DFT results

La2CI2 (P-3m1) | LDA (remark: doubtful: the gap is so narrow that the bands may be inverted) | electron band mass: 0.49 m0
Zr6PdSn (P3) | PET-OMAD-S (machine-learned potential) | polycrystalline shear modulus in the Voigt-Reuss-Hill approximation: 43.54 GPa | polycrystalline Young's modulus (Hill): 114.8 GPa | C11: 159.8 GPa | C12: 72.11 GPa | C13: 83.18 GPa | C33: 149.9 GPa
MgCdBe2Te4 (P3m1) | HSE12 | cell volume per atom: 28 Å3/atom
FeS (P-6m2), at 3 GPa | PBEsol (remark: not the ground state) | magnetization M: 1.0 Bohr magnetons per atom
K2BaSiSe4 (I-42m) | PBEsol+D3 | electron band mass: 0.26 m0
Fe5PtCoNi3 (P4mm), (001) plane strained biaxially by +1.6%, remaining dimensions unchanged | MGGAC | density of states N(E) averaged over approximately E_F ± 0.2 eV: 0.655 states/eV per atom | spin polarization near the Fermi level: -61.52 % | maximum atom-resolved spin moment: 3.109 μ_B
KNaPuCl6 (Cm), +2% (001) biaxial strain | r²SCAN | maximum atom-resolved spin moment: 4.330 μ_B
Hf2CrSi6 (C222) | MACE-MPA-0 (machine-learned potential) (remark: without LO-TO splitting) | ω_max(Γ): 383 cm-1
Fe2Pt (C2/m), at 9 GPa | LDA | density of states N(E) averaged over approximately E_F ± 0.2 eV: 0.940 states/eV per atom | spin polarization near the Fermi level: -20.60 % | maximum atom-resolved spin moment: 2.719 μ_B
Pt4BSi (C2/m) | r²SCAN+rVV10 (remark: doubtful: it includes the strain energy of another functional's geometry) | formation energy: -0.5 eV per atom
AgCuS (Cmcm), -3% biaxial strain in the (001) plane | HSE06 | calculated E_gap: 0.5 eV [experimental value: unstrained AgCuS (room-temperature orthorhombic (beta), Cmc21): band gap = 0.9 eV (optical diffuse reflectance)]
Nb2WMo4 (Fmm2), at p = 2 GPa | PBEsol | density of states N(E) averaged over approximately E_F ± 0.2 eV: 0.543 states/eV per atom
YGaN2 (P-3m1) | PBEsol | calculated E_gap: 0.3 eV
TlVS2O8 (C2/m) | PET-OMat-S (machine-learned potential) (remark: without LO-TO splitting) | ω_max(Γ): 1194 cm-1
SrIn2O4 (R-3m) | HSE06+D3 | calculated min. direct gap: 2.395 eV | polycrystalline shear modulus in the Voigt-Reuss-Hill approximation: 35.31 GPa | polycrystalline Young's modulus (Hill): 95.41 GPa | C11: 129.9 GPa | C12: 74.76 GPa | C13: 93.47 GPa [experimental value: SrIn2O4 (tunnel structure, Pnma): band gap = 3.6 eV]
RbIrBiO6 (P312) | MACE-MPA-0 (machine-learned potential) | polycrystalline shear modulus in the Voigt-Reuss-Hill approximation: 9.59 GPa | polycrystalline Young's modulus (Hill): 25.83 GPa | C11: 77.22 GPa | C12: 49.50 GPa | C13: 10.18 GPa | C33: 23.43 GPa
SrCoPdO6 (P-31c) | r²SCAN | formation energy: -1.2 eV per atom
Ta4SnC2Se (P-6m2), uniaxial strain ∥ [1-100]: -1.5% | PET-MAD-S 1.6 (machine-learned potential) | E_strained − E_unstrained: 1.470 meV per atom | applied uniaxial stress (σ > 0 for tension): -2.278 GPa
p-chloranil (C6Cl4O2), at p = 4.5 GPa | LDA (remark: doubtful) | electron band mass: 2.37 m0
Ga4Al4Se7S (P3m1), +3% (0001) biaxial strain | HISS | calculated min. direct gap: 1.609 eV
LaZnAlGaGe (P4mm) | PBEsol | density of states N(E) averaged over approximately E_F ± 0.4 eV: 0.445 states/eV per atom
Cs4MgCdPb2 (C2/m) | PET-MAD-S 1.6+D3(BJ) (machine-learned potential) | polycrystalline shear modulus in the Voigt-Reuss-Hill approximation: 4.73 GPa | polycrystalline Young's modulus (Hill): 12.10 GPa | Poisson's ratio (Voigt–Reuss–Hill average): 0.279 | longitudinal sound velocity v_l (polycrystalline): 1.815 km s⁻¹ | speed of sound (shear waves, polycrystal): 1.004 km s⁻¹ | Debye temperature derived from elastic moduli: 91.71 K
RaSrCaFeS6 (F-43m) | PBEsol | density of states N(E) averaged over approximately E_F ± 0.2 eV: 0.727 states/eV per atom | spin polarization near the Fermi level: -39.75 % | maximum atom-resolved spin moment: 1.958 μ_B
CaAuGa6 (P4/mmm), at p = 5 GPa | vdW-DF3-opt2 | density of states N(E) averaged over approximately E_F ± 0.2 eV: 0.248 states/eV per atom